Cu3Au-type CrPt3 by MS2 -> average volume per atom 14.4 Å³/atom; vs experiment: volume = 14.52 Å³/atom (diffraction)
CsNbB2O6 (Pmn21) by B3LYP -> average volume per atom 15.3 Å³/atom; vs experiment: volume = 14.58 Å³/atom (diffraction)
2H-gallium(II) sulfide by vdW-DF2 -> ΔE_f -0.69 eV per atom; vs experiment: formation enthalpy = -196 kJ/mol
fcc Ca (Fm-3m) by LAK -> unit-cell parameter a 5.564 Å; vs experiment: a = 5.56 Å (fcc, X-ray diffraction)
Ba5Ta4O15 (P-3m1) by r²SCAN -> lattice parameter c 11.854 Å; vs experiment: a = 5.79, c = 11.802 Å (powder XRD)
B2 thallium(I) bromide by vdW-DF-cx -> shear modulus (isotropic average) 12.0 GPa, orientation-averaged Young's modulus 31.3 GPa, effective isotropic Poisson ratio 0.302, C11 43.4 GPa, C12 17.8 GPa, C13 17.8 GPa; vs experiment: shear modulus = 8.7 GPa, Young's modulus = 24 GPa, Poisson's ratio = 0.324 (CsCl type, single crystal, 293 K, Hill average of single-crystal constants, ultrasonic pulse), C11 = 37.6 GPa (cubic, single crystal, 298 K), C12 = 14.58 GPa (cubic, single crystal, 298 K)
L21 Ni2MnSn by MS2 (remark: in its own antiferromagnetic order) -> magnetization M 0.00 Bohr magnetons per atom; vs experiment: saturation moment per atom = 0.995 μB (L2_1 Heusler)
SnGeS3 (P2_1/c, monoclinic), on the r2SCAN+rVV10 structure by PBE0 -> computed band-gap energy 2.83 eV; vs experiment: band gap = 2.23 eV
CsErZnSe3 (Cmcm) by BLYP -> unit-cell parameter a 4.256 Å, length of lattice vector b 16.699 Å, lattice parameter c 11.180 Å; vs experiment: a = 4.117, b = 15.816, c = 10.857 Å (153 K, diffraction, on the paper's own axes)
cesium indium telluride CsInTe2 (C2/c, monoclinic) by rev-vdW-DF2 -> average volume per atom 43.3 Å³/atom; vs experiment: volume = 42.56 Å³/atom (293 K, diffraction)
barium manganese arsenide (I4/mmm, tetragonal) by optB86b-vdW -> average volume per atom 21.6 Å³/atom
tiemannite (mercury selenide) by SCAN -> bulk modulus K 52 GPa; vs experiment: bulk modulus = 50 GPa
barium aluminum selenide BaAl4Se7 (Pc, monoclinic) by vdW-DF3-opt2 -> ΔE_f -1.12 eV per atom
chalcopyrite zinc silicon arsenide (I-42d, tetragonal) by B3LYP -> ε(0) 12.5
LaSbS2Br2 (P2_1/c, monoclinic), on the r2SCAN+rVV10 structure by B3LYP (remark: it relaxed far from the starting structure) -> computed band-gap energy 3.40 eV
trigonal lithium hexafluorozirconate by revPBE+D3 -> highest Γ phonon frequency (with NAC) 609 cm^-1
Ti2InC (P63/mmc) by vdW-DF2 -> average volume per atom 16.1 Å³/atom
CsLaP4O12 (P2_1, monoclinic) by revPBE+D3 -> unit-cell parameter a 7.286 Å, length of lattice vector b 9.351 Å, lattice parameter c 8.903 Å, unit-cell angle β 99.51 °
ThCr2Si2-type BaPd2As2 by revPBE+D3 -> ΔE_f -0.73 eV per atom
argutite (germania) by HSE06+D3 -> unit-cell parameter a 4.379 Å, lattice parameter c 2.854 Å; vs experiment: a = 4.395, c = 2.86 Å (X-ray diffraction)
NaCl-type lutetium nitride by r2SCAN+D3 -> ΔE_f -2.15 eV per atom; vs experiment: formation enthalpy = -72.2 kcal/mol (NaCl type)
thorium oxyselenide (P4/nmm, tetragonal) by HSE06, corrected for spin-orbit coupling -> ΔE_f -3.12 eV per atom
tetragonal iron(II) telluride (P4/nmm, tetragonal) by MS2 -> local spin moment on Fe 1.96 Bohr magnetons; vs experiment: ordered moment = 2 μB (for Fe)
Sc-Sn compound Sc5Sn3 (P6_3/mcm, hexagonal) by vdW-DF3-opt2 -> unit-cell parameter a 8.379 Å, lattice parameter c 6.035 Å; vs experiment: a = 8.35, c = 6.055 Å (diffraction)